Calculated properties

r2SCAN gives the (110) orthorhombic intermetallic YNi₂Ga₅ surface in No. 71 (non-spin-polarized) a work function of 3.74 eV.
r2SCAN+rVV10 predicts that orthorhombic CuGeAsTe in No. 24 has a net magnetic moment of 0.00 μB/atom.
B3LYP gives trigonal titanium tin oxide Ti₂SnO₆ in No. 162 a volume of 10.9 Å³/atom.
r2SCAN predicts that B2 NiAl in Pm-3m has a bulk modulus of 178 GPa. As measured, it has a bulk modulus of 158 GPa.
r2SCAN+rVV10 predicts that monoclinic La₅N₄H in No. 12 has a net magnetic moment of 0.00 μB/atom.
ensemble Monte Carlo (on r2SCAN's valleys corrected by HSE06) gives tetragonal copper magnesium gallium selenide CuMg₂GaSe₄ in No. 121 a maximum drift velocity of electrons of 1.57 10⁷ cm/s, a mean velocity of electrons over their first 50 nm at 100 kV/cm of 2.52 10⁷ cm/s and a drift velocity of electrons at 100 kV/cm of 1.08 10⁷ cm/s.
PBEsol with the coupling to phonons gives monoclinic intermetallic SrCa₃Cu in No. 11 a Sommerfeld coefficient γ of 13.42 mJ/(mol K²).
HSE06 gives hexagonal strontium gallium nitride Sr₃GaN₃ in No. 176 a lattice thermal conductivity along a at 300 K by the Boltzmann equation in HSE06 of 4.13 W/(m K), a lattice thermal conductivity along b at 300 K by the Boltzmann equation in HSE06 of 4.13 W/(m K), a lattice thermal conductivity along c at 300 K by the Boltzmann equation in HSE06 of 6.37 W/(m K), a free path beyond which half of the heat is carried at 300 K by the Boltzmann equation in HSE06 of 43.7 nm, a mean lattice thermal conductivity with one isotope of each element at 300 K by the Boltzmann equation in HSE06 of 4.89 W/(m K) and a share of the heat-carrying phonons' scattering that is by four-phonon collisions at 300 K by the Boltzmann equation in HSE06 of 4.9 %.
r2SCAN+rVV10 gives RhSnS in P21/c a bulk modulus of 131 GPa.
r2SCAN+U predicts that monoclinic CrBiO₄F in No. 14 has a shear modulus of 24 GPa and a Young's modulus of 65 GPa.
r2SCAN, for the best-conducting or the mean polarisation gives cubic intermetallic Sc₁₁Ru₄ in No. 225 (remark: above a zero of ε1 at 1.02 eV that is too damped to count) an energy of the lowest plasmon for the best-conducting or the mean polarisation of 10.10 eV.
PBEsol gives Ti3V2Ge3 in P63/mcm a bulk modulus of 159 GPa.
r2SCAN predicts that tetragonal MgGeP₂ in No. 122 has a lattice thermal conductivity in its best direction at 300 K by the Boltzmann equation in r2SCAN of 25.86 W/(m K).
r2SCAN predicts that trigonal calcium tantalum oxide Ca₄Ta₂O₉ in No. 165 has an electronic permittivity by r2SCAN of 3.64.
derived from AMSET without the carriers' screening of phonons (r2SCAN's bands fitted to HSE06's, with spin-orbit coupling), and from the phonons' Boltzmann equation (r2SCAN+rVV10) gives Ca4As2S in I-42d a peak figure of merit with holes at 300 K for the calculated lattice of 0.0327.
r2SCAN+rVV10 predicts that orthorhombic mercury tin selenide HgSnSe in No. 67 has a volume of 26.6 Å³/atom.
TASK gives AgZn2GaS4 in I-42m a computed excess of the least direct gap over the band gap in TASK of 0.00 eV.
r2SCAN predicts that Sc2GeO5 in Amm2 has a largest coupling of a longitudinal thickness vibration of 5.7 %, a largest longitudinal piezoelectric strain coefficient of 12.5 pC/N, a largest longitudinal piezoelectric stress coefficient of 2.02 C/m², a largest transverse coefficient e31,f of a clamped film of 2.72 C/m², a largest longitudinal piezoelectric voltage coefficient of 43.5 mV m/N and a largest harvesting figure e31,f²/ε of 25.0 GPa.
revTPSS gives hexagonal intermetallic Ti₅CuBi₃ in No. 193 a net magnetic moment of 0.00 μB/atom.
r2SCAN predicts that hexagonal hafnium tantalum boride HfTaB₄ in No. 191 has a net magnetic moment of 0.00 μB/atom.
r2SCAN gives the (121) orthorhombic niobium copper silicide Nb₂CuSi₂ surface in No. 71 a work function of 4.34 eV.
r2SCAN gives rutile GeO2 in P42/mnm a lattice thermal conductivity in its best direction at 300 K by the Boltzmann equation in r2SCAN of 62.27 W/(m K).
Boltzmann equation in r2SCAN, with Li's mass set to 23 predicts that triclinic LiGeTe₂ in No. 2 (temperature: 300, mass of: Li, mass: 23.0) has a mean width of the phonons, as a share of their frequency, at 300 K by the Boltzmann equation in r2SCAN, with one element's mass changed of 15.05 %.
HSE06 gives monoclinic Ti₃GeO₈ in No. 10 a static dielectric constant of 113.6.